HSE run on orthorhombic iron disilicide finished: theoretical lowest direct bandgap = 1.69 eV [measured: smallest direct gap = 0.83 eV]
r2SCAN+rVV10 run on CdAlSbTe (Cc) finished: theoretical lowest direct bandgap = 1.47 eV
HSE run on GdYH2O2 (Pmc2_1) finished: theoretical lowest direct bandgap = 4.03 eV, theoretical SOC-corrected band gap = 3.87 eV
r2SCANh run on LiNbWO6 (R3) finished: theoretical lowest direct bandgap = 5.06 eV, theoretical SOC-corrected band gap = 4.97 eV, theoretical density = 5.60 g/cm3, energy relative to competing phases = 82 meV atom⁻¹
HSE run on germanium dioxide (I4/m) finished: theoretical lowest direct bandgap = 4.45 eV, theoretical density = 5.69 g/cm3, energy relative to competing phases = 38 meV atom⁻¹ [measured: GeO2 (rutile, P42/mnm): band gap = 4.68 eV (10 K, optical absorption); GeO2 (tetragonal, P42/mnm): density = 6.24 g/cm³]
HSE run on molybdenum dichloride dioxide (Cmc2_1) finished: theoretical lowest direct bandgap = 3.47 eV, theoretical SOC-corrected band gap = 3.46 eV
HSE run on Pb7Mn2Si6O21 (R3c) finished: theoretical lowest direct bandgap = 3.96 eV
HSE run on AlSbTe (Pnma) finished: theoretical lowest direct bandgap = 1.56 eV
HSE run on InTaF6 (Fm-3m) finished: theoretical lowest direct bandgap = 4.69 eV, theoretical SOC-corrected band gap = 4.58 eV
HSE run on Mg3HgSe4 (P-43m) finished: theoretical lowest direct bandgap = 2.33 eV
HSE run on HgZnS2 (R3m) finished: theoretical lowest direct bandgap = 1.42 eV
HSE run on Ca2Ta2O7 (Imma) finished: theoretical lowest direct bandgap = 5.07 eV
HSE run on InGaAsP (I2_12_12_1) finished: theoretical lowest direct bandgap = 1.31 eV, theoretical density = 4.99 g/cm3, energy relative to competing phases = 38 meV atom⁻¹
HSE run on lithium vanadium disulfide (P-3m1) finished: theoretical lowest direct bandgap = 1.51 eV
HSE run on PbCuCrS3 (Cmcm) finished: theoretical lowest direct bandgap = 1.34 eV
HSE06+D3 run on Li2AgPS4 (Pmn2_1) finished: theoretical lowest direct bandgap = 3.75 eV, theoretical density = 3.08 g/cm3, energy relative to competing phases = -6 meV atom⁻¹